Simulation summary

Compound & Space group & Method & Volume [Å³ per atom] & measured \\
\hline
Gd2Bi4O9 & I4/m & r2SCAN meta-GGA & 18.7 & - \\
trigonal Ir$_{2}$Pt$_{2}$Cu & P$\bar{3}$m1 & DFT-LDA & 13.8 & - \\
Ni4MnRe2As4TeO26 & P3 & r²SCAN+U+rVV10 & 11.0 & - \\
tetragonal Be$_{2}$Si$_{4}$C$_{5}$ & P4$_{2}$/nmc & r2SCAN meta-GGA & 9.4 & - \\
4H polytype of indium(III) arsenide & - & r²SCAN+rVV10 & 28.1 & InAs (F-43m): volume 27.79 Å³/atom (diffraction) \\
tetragonal SrPdSe & I4/mmm & r2SCAN meta-GGA & 29.1 & - \\
orthorhombic KMg$_{2}$BiTe & Pnma & HSE06+D3 & 31.4 & - \\
rhombohedral Tl$_{2}$Ge$_{2}$Te$_{3}$ & R$\bar{3}$m & r2SCAN meta-GGA & 32.2 & - \\
tetragonal NiPdBe & P4/nmm & r²SCAN+rVV10 & 10.8 & - \\
cubic Pb$_{2}$OsO$_{6}$ & Fm$\bar{3}$m & r2SCAN meta-GGA & 13.8 & - \\
monoclinic Li$_{2}$TbYTe$_{4}$ & P2/m & r²SCAN+rVV10 & 28.5 & - \\
Rb6In2NHS5 & P1 & r²SCAN+rVV10 & 28.7 & - \\